First-principles data

PBEsol on HSE06 bands + SOC run on CuAu-ordered Ga0.5Al0.5N (P-4m2), under biaxial strain of +1% in the (001) plane finished: electron mobility averaged over all directions at 300 K = 1050 cm² V⁻¹ s⁻¹, electron mobility (strain-plane average, 300 K) = 1129 cm² V⁻¹ s⁻¹, out-of-plane electron mobility at 300 K under in-plane strain = 890.6 cm² V⁻¹ s⁻¹, 300 K hole mobility μp, avg. over crystal directions = 45.63 cm² V⁻¹ s⁻¹, μh (strain-plane average, 300 K) = 46.94 cm² V⁻¹ s⁻¹, 300 K hole mobility in the direction normal to the strained plane = 43.02 cm² V⁻¹ s⁻¹ [measured: Ga0.5Al0.5N (alloy, P63mc): electron mobility 74 cm²/(V s) (film, 4.4e+18 carriers per cm³, n-type, Si-In co-doped); Ga0.5Al0.5N (alloy, wurtzite, P63mc): hole mobility 2.7 cm²/(V s) (film, 2.2e+17 carriers per cm³, p-type, Mg-doped, on AlN/sapphire template)]
PBEsol run on cubic WSi (Pm-3m) finished: mean atomic volume = 13.9 Å^3/atom
PBEsol run on zinc-blende GaAs (F-43m), +1.5% shear strain between [110] and [001] finished: lowest optical phonon frequency at Γ (imaginary shown as negative) = 265.6 cm-1, κl,avg (300 K) = 36.01 W/mK, average κL at 300 K (isotopically pure) = 36.74 W/mK [measured: unstrained GaAs (F-43m): thermal conductivity 0.46 W/(cm K) (300 K)]
GW (G₀W₀@PBE) run on trigonal GaAl2N3 (P3m1) finished: calculated energy band gap = 4.23 eV [measured: GaAl2N3 (alloy, P63mc): band gap 4.87 eV (film, optical transmittance and reflectance)]
PET-OMAD-S (machine-learned potential) run on wurtzite MgTe finished: elastic stiffness constant C44 = 10.06 GPa, νH = 0.358, longitudinal acoustic velocity (polycrystalline average) = 3.694 km/s, isotropic aggregate VS = 1.739 km/s, Debye temperature from elastic wave velocities = 181.0 K
PET-OMAD-S (machine-learned potential) run on rock-salt CaS (Fm-3m) finished: mean atomic volume = 22.3 Å^3/atom [measured: volume 23.03 Å³/atom (diffraction)]
LDA run on α-Zr finished: bulk resistivity × MFP, c direction = 9.433 10⁻¹⁶ Ω m²
PBEsol run on Cr3Si-type Ti3Pt finished: cell length a = 4.981 angstrom, crystal density = 9.099 g cm⁻³, average nearest-neighbor distance ⟨dNN⟩ = 2.564 angstrom [measured: a = 5.033 Å (A15)]